Computed values

KLaO2 (potassium lanthanum oxide) (P63/mmc) was studied in PBEsol (remark: without LO-TO splitting), where its highest zone-center phonon frequency equals 433 cm⁻¹. Within r2SCAN+D3(BJ), tetradymite-type Bi2Se2Te (-1.5% biaxial strain parallel to (0001)) (remark: without LO-TO splitting) is found to have a highest zone-center phonon frequency of 178 cm⁻¹. When unstrained Bi2Se2Te (rhombohedral tetradymite-type, R-3m) is measured, the highest zone-centre phonon is 159 cm⁻¹ (300 K, polarised micro-Raman). CdZn3Se2Te2 (Cm) (+1.2% biaxial strain in the (001) plane) was studied in PET-MAD-S 1.6+D3(BJ) (machine-learned potential) (remark: without LO-TO splitting), where its highest zone-center phonon frequency equals 208 cm⁻¹. Within r²SCAN, BaCu2HfS4 (I222) (remark: without LO-TO splitting) is found to have a highest zone-center phonon frequency of 364 cm⁻¹. Within PBEsol, cubic BaFeO3 (Pm-3m) (at 3 GPa) (remark: without LO-TO splitting) is found to have a highest zone-center phonon frequency of 461 cm⁻¹. Hg3Zn4S7 (mercury zinc sulfide) (I-4m2) was studied in PET-OMAD-S (machine-learned potential) (remark: without LO-TO splitting), where its highest zone-center phonon frequency equals 309 cm⁻¹. Within LDA, Mn2AlPb intermetallic (I4mm) (remark: doubtful: differences from other cells or methods may come from unequal k-meshes, smearings or other settings; without LO-TO splitting) is found to have a highest zone-center phonon frequency of 392 cm⁻¹. VNi5 intermetallic (F-43m) (lattice fixed to that of ZrNi5) was studied in PBEsol (remark: without LO-TO splitting), where its highest zone-center phonon frequency equals 419 cm⁻¹. MgHg6Te7 (magnesium mercury telluride) (R3m) ([0001] axis strained by +1.6%, remaining dimensions unchanged) was studied in PBEsol (remark: without LO-TO splitting), where its highest zone-center phonon frequency equals 246 cm⁻¹. Within MACE-MPA-0 (machine-learned potential), LaCoZnGa2 intermetallic (I-4m2) (remark: without LO-TO splitting) is found to have a highest zone-center phonon frequency of 207 cm⁻¹. Within PET-OMat-S (machine-learned potential), RbCsH2I4 (I422) (remark: without LO-TO splitting) is found to have a highest zone-center phonon frequency of 792 cm⁻¹. CdZnO2 (I-42d) was studied in MACE-MPA-0 (machine-learned potential) (remark: without LO-TO splitting), where its highest zone-center phonon frequency equals 481 cm⁻¹. GaScCO (P63mc) was studied in MACE-MPA-0 (machine-learned potential) (remark: without LO-TO splitting), where its highest zone-center phonon frequency equals 496 cm⁻¹. Within MACE-MPA-0 (machine-learned potential), BaMgPtO3 (barium magnesium platinum oxide) (C2/m) (remark: without LO-TO splitting) is found to have a highest zone-center phonon frequency of 555 cm⁻¹. In2Ga4PSb5 (P3m1) (+2.4% biaxial strain parallel to (11-20)) was studied in r²SCAN (remark: without LO-TO splitting), where its highest zone-center phonon frequency equals 327 cm⁻¹. BaScAl (I4/mmm) was studied in HSE06 (remark: without LO-TO splitting), where its highest zone-center phonon frequency equals 252 cm⁻¹. Within r²SCAN, In7PAs6 (R3m) (remark: without LO-TO splitting) is found to have a highest zone-center phonon frequency of 316 cm⁻¹. Within HSE06, W3MoRu2 (Cmmm) (on the lattice of Nb3MoRu2) (remark: without LO-TO splitting) is found to have a highest zone-center phonon frequency of 231 cm⁻¹. Zn3Be2Se4Te (R3m) (-1% biaxial strain parallel to (11-20)) was studied in r²SCAN (remark: without LO-TO splitting), where its highest zone-center phonon frequency equals 547 cm⁻¹. half-Heusler PdGdSb was studied in r²SCAN (remark: without LO-TO splitting), where its highest zone-center phonon frequency equals 144 cm⁻¹. Within PBEsol, CaLa2Cd3 (P4/mmm) (remark: without LO-TO splitting) is found to have a highest zone-center phonon frequency of 155 cm⁻¹. Within LDA, CuSnS3 (copper tin sulfide) (R-3) (-2.25% [0001] uniaxial strain) (remark: doubtful: it relaxed to a cell whose proportions differ from the given one's by over 8%; without LO-TO splitting) is found to have a highest zone-center phonon frequency of 336 cm⁻¹. Ga4PAs3 (I-42m) was studied in r²SCAN (remark: without LO-TO splitting), where its highest zone-center phonon frequency equals 351 cm⁻¹. scheelite SrWO4 (I41/a) (-0.75% uniaxial strain along [110]) was studied in r²SCAN (remark: without LO-TO splitting), where its highest zone-center phonon frequency equals 934 cm⁻¹. In the lab, unstrained SrWO4 (I41/a) shows a highest zone-centre phonon of 921 cm⁻¹ (room-temperature Raman scattering). CAS2 (P-3) was studied in r²SCAN (remark: without LO-TO splitting), where its highest zone-center phonon frequency equals 1185 cm⁻¹. Pt3SSe2Te3 (P3m1) (+1% [1-100] uniaxial strain) was studied in r2SCAN+D3(BJ) (remark: without LO-TO splitting), where its highest zone-center phonon frequency equals 279 cm⁻¹. Within r2SCAN+D3(BJ), methane (I-43m) (at p = 0.5 GPa) (remark: without LO-TO splitting) is found to have a highest zone-center phonon frequency of 3160 cm⁻¹. Within PET-OMAD-S (machine-learned potential), Ir4NiSi2 (R-3m) (+4.5% biaxial strain in the (0001) plane) (remark: without LO-TO splitting) is found to have a highest zone-center phonon frequency of 399 cm⁻¹. Within SevenNet-0+D3(BJ) (machine-learned potential), SnHfGe2O8 (Cm) (remark: without LO-TO splitting) is found to have a highest zone-center phonon frequency of 779 cm⁻¹. HfTiRuZn (I4/mmm) was studied in PBEsol (remark: without LO-TO splitting), where its highest zone-center phonon frequency equals 251 cm⁻¹. Within PBEsol, Zr2InGa intermetallic (P4/mmm) (remark: without LO-TO splitting) is found to have a highest zone-center phonon frequency of 224 cm⁻¹. Within HISS, Mg4TeSe3 (Pm-3m) (+2% biaxial strain in the (111) plane) (remark: without LO-TO splitting) is found to have a highest zone-center phonon frequency of 255 cm⁻¹.